At the PET-OMat-S (machine-learned potential) level, Hf2ZrCN2 in I4mm shows an energy of formation of -1.58 eV/atom. According to DFT (LDA), the (10$\bar{1}$1) facet of hexagonal nickel monoaluminide (NiAl) in P6/mmm (film thickness 4.8 Å) has a work function of 4.35 eV. In the lab, NiAl (CsCl structure (B2), Pm-3m) shows a work function of 4.81 eV ((110) face, photoemission low-energy cutoff). According to r2SCAN+D4, the (100) facet of tetragonal calcium pernitride (CaN$_{2}$) in I4/mmm (film thickness 8.9 Å) has a density of states within about 0.2 eV of the Fermi level of 0.547 states/eV per atom. At the BLYP level, orthorhombic NbTaTi$_{2}$Si$_{2}$Ge$_{2}$ in Pmm2 shows a density of states within about 0.4 eV of the Fermi level of 0.499 states/eV per atom. At the DFT (PBE) level, a nitrogen substitutional on carbon (N$_{C}$) (5-fold site) in rhombohedral tetraaluminium tricarbide (1 of 12 replaced) shows a lattice constant a of 3.348 Å, a lattice constant c of 24.97 Å, a mean distance from the doped site to its 5 nearest neighbours of 2.058 Å and a change in volume per atom of -0.912 %. According to DFT (PBEsol), the (10$\bar{1}$0) facet of trigonal Ga$_{5}$InAs$_{6}$ in P31m (film thickness 12.1 Å) has an ionization energy of 5.08 eV. At the DFT (PBE) level, cubic PbCa$_{3}$ in Pm$\bar{3}$m (remark: doubtful: the cell and its end members may not have kept one structure) shows an energy of mixing from Ca and Pb in the Fm-3m structure of -388.1 meV/atom. At the rev-vdW-DF2 level, the (100) facet of tetragonal Al$_{4}$CuRu in I422 (film thickness 8.9 Å) shows a density of states within about 0.2 eV of the Fermi level of 0.531 states/eV per atom. According to DFT (PBEsol), tetragonal Ta$_{2}$Be in I4/mcm has a volume of 14.5 Å³/atom. At the DFT (PBE) level, a thin (0001)-oriented layer of titanium (Ti) (thickness t ≈ 9 Å) shows a density of states within about 0.2 eV of the Fermi level of 1.671 states/eV per atom. At the MACE-MPA-0 (machine-learned potential) level, Na4SeSO8 in F222, no. 22 shows an energy of formation of -1.73 eV/atom. According to DFT (PBE), a neutral nitrogen-site vacancy (V$_{N}$) (site 2 of 2) in β-trigermanium tetranitride in P6$_{3}$/m (supercell size: 28 atoms) (remark: doubtful) has a net spin moment of the cell of 0.391 μB and a largest spin moment on one atom of 0.139 μB. At the DFT (r2SCAN) level, the (10$\bar{1}$0) facet of hcp elemental lead in P6$_{3}$/mmc (film thickness 14.9 Å) shows a work function of 3.77 eV. Experimentally, Pb (Fm-3m) has a work function of 4.2 eV. At the PET-OMat-S (machine-learned potential) level, CsCl-type LiMg shows a volume of 20.1 Å³/atom. At the r2SCAN+D3(BJ) level, the (11$\bar{2}$0) facet of rhombohedral ordered Hg$_{0.8}$Zn$_{0.2}$Se in R3m (film thickness 4.3 Å) shows an electron affinity of 4.02 eV. At the DFT (PBEsol) level, monoclinic InGaScN$_{3}$ in Pm (remark: doubtful) shows a hole mass (harmonic mean over directions) of 0.636 m_e.